Computed values

According to DFT-PBEsol, rhombohedral Bi2 Ca1 O6 Zr1 (#146) (P = 1.5 GPa) has a mean atomic volume of 15 A^3/atom. At the r²SCAN+D4 level, RbKNa2MgZn3P4 (Cm) shows a mean atomic volume of 22 A^3/atom. At the OFR2 level, tetragonal Ge2 W1 (#139) (+1% biaxial strain parallel to (001)) shows a mean atomic volume of 15 A^3/atom. At the DFT (r2SCAN) level, tetragonal Ag2 Cu1 Sb1 Se4 (#121) shows a mean atomic volume of 26 A^3/atom. According to PET-MAD-S 1.6 (machine-learned potential), orthorhombic Mg3 Zn2 (#71) has a mean atomic volume of 19 A^3/atom. According to hybrid DFT (HSE06), L12 AuAg3 (Pm-3m) has a mean atomic volume of 18 A^3/atom. According to hybrid DFT (HSE06), AgZn5 (P-62m) has a mean atomic volume of 15 A^3/atom. According to DFT (r2SCAN), rhombohedral Al2 As1 In3 Sb4 (#160) (P = 3 GPa) has a mean atomic volume of 30 A^3/atom. At the DFT (r2SCAN) level, Cu3Au-type MnPd3 shows a mean atomic volume of 15 A^3/atom. In the lab, MnPd3 (I4/mmm) shows a volume of 14.83 Å³/atom (diffraction). At the PBEsol+D3(BJ) level, rhombohedral Ca1 I1 O6 Rb1 Sr1 (#146) shows a mean atomic volume of 16 A^3/atom. According to hybrid DFT (HSE06), tetragonal As1 Ba8 Ge2 P1 (#139) has a mean atomic volume of 41 A^3/atom. According to DFT-PBEsol, Cs2KYCl6 (Fm-3m) has a mean atomic volume of 34 A^3/atom. According to DFT (r2SCAN), CrB-type NbB (Cmcm) has a mean atomic volume of 11 A^3/atom. In the lab, it shows a volume of 11.39 Å³/atom (diffraction). According to DFT (r2SCAN), 6H-SiC (P63mc) (+2% biaxial strain in the (11-20) plane) has a mean atomic volume of 11 A^3/atom. As measured, unstrained SiC (6-layer polytype, P63mc) has a volume of 10.36 Å³/atom (diffraction). At the HISS level, In3AlAsP3 (Pmm2) shows a mean atomic volume of 24 A^3/atom. According to DFT (LDA), MgZrNi2 (Fm-3m) has a mean atomic volume of 14 A^3/atom. According to DFT (r2SCAN), tetragonal Ca1 Hg1 Te4 Zn2 (#82) has a mean atomic volume of 34 A^3/atom. According to DFT (LDA), Cu2InAlSe4 (I-42m) has a mean atomic volume of 22 A^3/atom. At the r²SCAN+D3(BJ)-ATM level, CdI2-type HfS2 shows a mean atomic volume of 23 A^3/atom. At the DFT-PBEsol level, β-TeO3 (P = 6 GPa) shows a mean atomic volume of 11 A^3/atom. Measurements on TeO3 (R-3c) at ambient pressure find a volume of 11.27 Å³/atom (diffraction). According to r²SCAN+D3(BJ)-ATM, tetragonal Cu1 Fr5 O2 Te1 (#123) has a mean atomic volume of 40 A^3/atom. According to DFT-PBEsol, LaPd4Cu (Cmmm) has a mean atomic volume of 17 A^3/atom. At the DFT-PBEsol level, tetragonal Ga1 In1 Te2 (#123) (P = 1.5 GPa) shows a mean atomic volume of 26 A^3/atom. At the DFT (r2SCAN) level, orthorhombic Ge1 Si7 W4 (#44) shows a mean atomic volume of 14 A^3/atom. At the DFT (r2SCAN) level, orthorhombic Mg3 O4 Zn1 (#47) (-2.4% biaxial strain parallel to (001)) shows a mean atomic volume of 9 A^3/atom. According to BLYP+U, cubic Al1 O4 V1 (#216) (-2% biaxial strain parallel to (001)) has a mean atomic volume of 22 A^3/atom. According to hybrid DFT (HSE06), NbAu5 (Cmmm) has a mean atomic volume of 18 A^3/atom. According to SCAN+rVV10, cubic Mn1 Nb1 (#221) has a mean atomic volume of 14 A^3/atom. According to BEEF-vdW, monoclinic Se4 Ti1 Zr1 (#10) (remark: doubtful: it relaxed to a cell whose proportions differ from the given one's by over 8%) has a mean atomic volume of 26 A^3/atom. In the lab, Se4 Ti1 Zr1 (P2/m) shows a volume of 23.13 Å³/atom (diffraction). At the DFT-PBEsol level, cubic Au1 In4 Ni3 (#229) shows a mean atomic volume of 16 A^3/atom. According to r²SCAN+SOC, tetragonal Hf2 Ir1 (#140) has a mean atomic volume of 20 A^3/atom. At the PET-OMat-S (machine-learned potential) level, trigonal Ge1 Sn1 (#156) shows a mean atomic volume of 30 A^3/atom.